Computed values

SrThBr6, 2D form; r2SCAN; electron affinity (EA): 4.1 eV
Hf4AuGeN2 in P-6m2, #187, (11-20) surface plane, slab thickness = 8.0 Å; r2SCAN; density of states N(E) averaged over approximately EF ± 0.2 eV: 0.486 states/eV per atom
Zr4ZnIn in C2/m, #12, (110) surface plane, slab thickness = 10.9 Å; HSE06 (remark: doubtful: it includes the strain energy of another functional's geometry); surface formation energy: 1.6 J/m²
LiNb3O8 in P1, neutral O vacancy (site 4 of 8), 36-atom cell; r2SCAN (remark: doubtful); largest on-site spin moment: 0.338 μ_B
KLiPdCl6 in P312, #149; optB88-vdW (remark: doubtful: it includes the strain energy of another functional's geometry); heat of formation: -1.3 eV atom⁻¹
Pt2BiSb in P-6m2, #187, neutral vacancy on the Pt sublattice, 32-atom supercell; r2SCAN+SOC; density of states N(E) averaged over approximately EF ± 0.4 eV: 0.478 states/eV per atom
CrAsTe in Pca21, #29, (100) surface plane, slab thickness = 12.6 Å; HSE06; electron affinity (EA): 4.7 eV
Li2MgIn in Fm-3m, #225, Cu substitutional on Li, 1 out of 16; PBEsol; density of states N(E) averaged over approximately EF ± 0.4 eV: 0.284 states/eV per atom
WMo3Se6Te2 in P-6m2, #187, Sb substitutional on Te, 1 out of 6; r2SCAN+D3(BJ)-ATM; theoretical largest spacing between adjacent energy levels near the Fermi level: 0.338 eV; theoretical electronic gap between occupied and empty levels: 0.000 eV
ScCu5Sn2 in P4/mmm, #123, neutral vacancy on the Sn sublattice (12-fold site), 32-atom supercell; PBEsol; mean outward relaxation of the nearest neighbours around the defect: 0.028 Å; greatest distance moved by any host atom: 0.466 Å
Fr2NaAlCl6 in Fm-3m, #225; PBEsol; electron band mass: 0.41 m₀
Nb2V2C3 in C2/m, (001) surface, 5.0 Å film; PBEsol; surface formation energy: 2.6 J/m²
HfZr7Pt2Cu2 in Cm, #8; MACE-MPA-0 (machine-learned potential); V/N: 20 Å^3/atom
germanium monophosphide in P-3m1, #164, 2D form, 2-layer-thick film; HSE06+D3(BJ); theoretical energy band gap: 1.0 eV; vs expt.: bulk GeP (C2/m): band gap 0.9 eV
wolframite-type MgWO4 in P2/c, Re substituting for Mg, 1 in 4; vdW-DF-cx (remark: doubtful: it includes the strain energy of another functional's geometry); substitution energy E_sub: 6.3 eV
WMoRuNi in Pmm2, #25, Fe substitutional on Mo, 1 out of 8; r2SCAN; a: 2.732 Å; lattice constant b: 4.311 Å; cell parameter along the c axis: 4.666 Å; mean dopant–neighbour distance over the 12 closest atoms: 2.623 Å; atomic volume change ΔΩ/Ω0: -1.076 %
NbRu2Fe in P4/mmm, #123, (110) surface plane, slab thickness = 6.6 Å; LDA; density of states N(E) averaged over approximately EF ± 0.2 eV: 1.130 states/eV per atom; spin polarization ratio near the Fermi energy: -7.69 %; largest on-site spin moment: 2.727 μ_B
Fe3Ni5 in R3m; PET-OMat-S (machine-learned potential); C11: 276.0 GPa; C12: 138.4 GPa; C13: 89.30 GPa; C33: 346.4 GPa; C44: -145.6 GPa
Y3RhGa3Sn2 in P-62m, #189, (10-10) surface plane, slab thickness = 18.6 Å; PBEsol; density of states N(E) averaged over approximately EF ± 0.2 eV: 0.392 states/eV per atom
CuI2Br in P21/m, #11; PBEsol; heat of formation: -0.4 eV atom⁻¹
In5Sn6 in C2/m, #12; MACE-MPA-0 (machine-learned potential) (remark: doubtful: it relaxed to a cell whose proportions differ from the given one's by over 8%); heat of formation: 0.0 eV atom⁻¹
Sr4Zn3Si in Pmm2, #25; HSE06; density of states N(E) averaged over approximately EF ± 0.4 eV: 0.578 states/eV per atom
CsTlZn2Sb2 in P-3m1, #164, neutral Zn-on-Sb antisite defect, 24-atom supercell; r2SCAN (remark: doubtful: the moment doesn't fit the electron count, so bands are partly filled on this k-mesh); M_tot per cell: 0.889 μ_B; largest on-site spin moment: 0.089 μ_B
wurtzite-stannite Cu2MnGeS4, neutral H interstitial, 32-atom supercell; vdW-DF; M_tot per cell: 19 μ_B; largest on-site spin moment: 4.295 μ_B